Computed values

With MS2, we obtain for cubic barium metatitanate (Pm-3m, cubic) (+5.4% shear deformation between [001] and [110]) an energy difference ΔE with respect to the unstrained lattice of 14.99 meV atom⁻¹ and a shear stress component of 6.995 GPa.
Calculations on Al$_{2}$GeO$_{7}$Si (Cm, monoclinic) with revPBE (remark: doubtful) yield a reciprocal of the direction-averaged inverse hole effective mass of 1.905 m0.
With PBE+D3(BJ), we obtain for HfS$_{7}$SeSn$_{3}$ (Pm, monoclinic) (under uniaxial strain of +2% in the [100] direction, other dimensions fixed) a mean nearest-neighbour distance of 2.573 Å, a shortest bond length from S to its first coordination sphere of 2.499 Å and a maximum distance from S to its first-shell neighbors of 2.735 Å.
With LDA, we obtain for AgAsClNi (R3m, rhombohedral) a DOS within ~0.2 eV of E$_{F}$ of 0.619 states/eV per atom and a mean Fermi speed of 3.262 10⁵ m/s.
With PBE, we obtain for BaSrTi$_{2}$O$_{6}$ (BST 50/50) (P4/mmm, tetragonal) a theoretical density of 5.495 g/cm^3, a mean nearest-neighbour distance of 2.142 Å, a unit-cell edge length a of 3.979 Å, a lattice parameter c of 7.954 Å and a mean Ti-site bond distance (CN = 6) of 1.989 Å.
Calculations on ZrTaNb4N6 (P3m1) with MACE-MPA-0 (machine-learned potential) yield an E$_{form}$ of -1.13 eV/atom.
Calculations on MoSSe (P6$_{3}$mc, hexagonal) (+1.5% (0001) biaxial strain) with GFN1-xTB (tight binding) (remark: doubtful: it relaxed to a cell whose proportions differ from the given one's by over 8%) yield an energy difference ΔE with respect to the unstrained lattice of 4.439 meV atom⁻¹ and a ⟨σ$_{∥}$⟩ (tension positive) of 2.443 GPa.
With GLLB-SC, we obtain for CdPbS$_{2}$ (P3m1, trigonal) (pressure: 1 GPa) an effective mass of electrons of 0.47 m0.
Calculations on Ba$_{3}$Cr$_{2}$MnO$_{9}$ (C2, monoclinic) with r2SCAN yield a net spin moment of 0.47 μB/atom.
With rev-vdW-DF2, we obtain for MgNaO$_{4}$V (Cmcm, orthorhombic) (remark: doubtful: it includes the strain energy of another functional's geometry) an E$_{form}$ of -2.62 eV/atom.
Calculations on YAlO$_{3}$ (yttrium monoaluminate) (R-3c, rhombohedral) with PBE (remark: without LO-TO splitting) yield a highest Γ-point phonon frequency of 737 cm-1.
As measured, MoO3 (orthorhombic alpha-MoO3, Pnma) has a band gap of 3.2 eV. Calculations on MoO$_{3}$ (molybdic anhydride) (Cmcm, orthorhombic) with LDA yield a calculated VBM–CBM gap of 0.00 eV.
Calculations on MoTiSSe3 (P3m1) (at 3 GPa) with rev-vdW-DF2 yield a DOS within ~0.2 eV of E$_{F}$ of 0.360 states/eV per atom.
Calculations on CdMgO$_{4}$Zn$_{2}$ (Amm2, orthorhombic) (+2% [100] uniaxial strain) with PBE yield a cell volume per atom of 14.1 Å^3/atom.
With PBEsol, we obtain for O$_{6}$Sc$_{2}$SiZn (P2$_{1}$/c, monoclinic) (+1.5% shear deformation between [100] and [010]) an energy difference ΔE with respect to the unstrained lattice of 0.560 meV atom⁻¹ and a shear stress component of 1.259 GPa.
With r2SCAN, we obtain for GaInO$_{3}$ (R3c, rhombohedral) a frequency of the lowest Γ-point optical mode (negative values denote imaginary frequencies) of 139.1 cm-1.